At the DFT-r2SCAN level, plattnerite (PbO<sub>2</sub>) shows an average volume per atom of 14.2 Å^3/atom. When PbO2 (P42/mnm) is measured, the volume is 13.88 Å³/atom (diffraction).
At the PET-OMAD-S (machine-learned potential) level, AuCu3-type LaBi<sub>3</sub> shows an average volume per atom of 30.5 Å^3/atom.
According to PET-OMat-S (machine-learned potential), NiAs-type IrSn [P6<sub>3</sub>/mmc, hexagonal] (-0.8% (0001) biaxial strain) has an average volume per atom of 19.7 Å^3/atom. When unstrained IrSn (P63/mmc) is measured, the volume is 19.05 Å³/atom (diffraction).
According to DFT-PBE, cubic Na<sub>2</sub>O [Fm-3m, cubic] (under 7.5 GPa pressure) has an average volume per atom of 13.0 Å^3/atom. In the lab, Na2O (Fm-3m) at ambient pressure shows a volume of 14.25 Å³/atom (diffraction).